Simulation summary

According to r2SCAN+rVV10, Zn substituting for Sn in 4H-SnS2 in P63mc (1 in 8) has a calculated widest gap near the Fermi level of 0.835 eV and a calculated gap between filled and empty levels of 0.000 eV. Experiment gives undoped SnS2 (4-layer polytype, P63mc) a band gap of 2.22 eV (optical absorption).
At the DFT-r2SCAN level, Sr substituting for Ca in scheelite-type calcium molybdate in I41/a (1 of 4 replaced) shows a calculated widest gap near the Fermi level of 3.890 eV and a calculated gap between filled and empty levels of 3.890 eV. When undoped CaMoO4 (I41/a) is measured, the band gap is 4.76 eV (single crystal, optical absorption edge).
According to DFT-HSE06, Ge substituting for As (site 1 of 2) in Al2PAs in C222 (1 in 12) has a calculated widest gap near the Fermi level of 1.776 eV and a calculated gap between filled and empty levels of 0.000 eV.
At the DFT-HSE06 level, Te substituting for S (site 1 of 2) in 4H-zinc sulfide (1 of 16 replaced) shows a calculated widest gap near the Fermi level of 2.727 eV and a calculated gap between filled and empty levels of 2.727 eV. Experimentally, undoped ZnS (4H, P63mc) has a band gap of 3.85 eV.
At the r2SCAN+rVV10 level, Fe substituting for Zn in hexagonal zinc telluride in P63mc (1 of 18 replaced) (remark: doubtful: the run may have ended in a false, metastable or unconverged electronic or spin state) shows a calculated widest gap near the Fermi level of 0.983 eV and a calculated gap between filled and empty levels of 0.000 eV. Measurements on ZnTe (P63mc) find a band gap of 2.3 eV (nanostructure, micro-photoluminescence of single nanowires at room temperature).
At the SCAN level, InGa3Al2As6 in Pm shows a calculated widest gap near the Fermi level of 0.712 eV and a calculated gap between filled and empty levels of 0.712 eV.
At the DSH level, a neutral N vacancy (next to 2 S) in VS2N3Cl2 in P-1 (calculated in a cell of 32 atoms) shows a calculated widest gap near the Fermi level of 2.268 eV, a calculated gap between filled and empty levels of 2.268 eV, a net spin moment of the cell of 1 μB and a largest spin moment on one atom of 1.292 μB.
According to DFT-r2SCAN, Sb substituting for P in KAg2PSe4 in I-42m (1 of 4 replaced) has a calculated widest gap near the Fermi level of 0.571 eV and a calculated gap between filled and empty levels of 0.571 eV.
At the PBEsol+D3 level, the rubidium potassium sulfide Rb3KS2 in P-4m2 shows a calculated widest gap near the Fermi level of 2.021 eV and a calculated gap between filled and empty levels of 2.021 eV.
At the DFT-HSE06 level, a neutral Cs vacancy (next to 2 Br and 4 Cl) in Cs4Cl3Br in I4/mmm (32-atom cell) shows a calculated widest gap near the Fermi level of 5.825 eV, a calculated gap between filled and empty levels of 0.000 eV, a net spin moment of the cell of 1 μB and a largest spin moment on one atom of 0.222 μB.
At the DFT-HSE06 level, Ir substituting for Co in Ca3ScCoO6 in R-3c (1 in 4) shows a calculated widest gap near the Fermi level of 3.565 eV and a calculated gap between filled and empty levels of 3.565 eV.
According to DFT-r2SCAN, a neutral S vacancy (site 3 of 3) in Mg2Zn2S3Se in Pm (calculated in a cell of 32 atoms) has a calculated widest gap near the Fermi level of 2.708 eV and a calculated gap between filled and empty levels of 2.708 eV.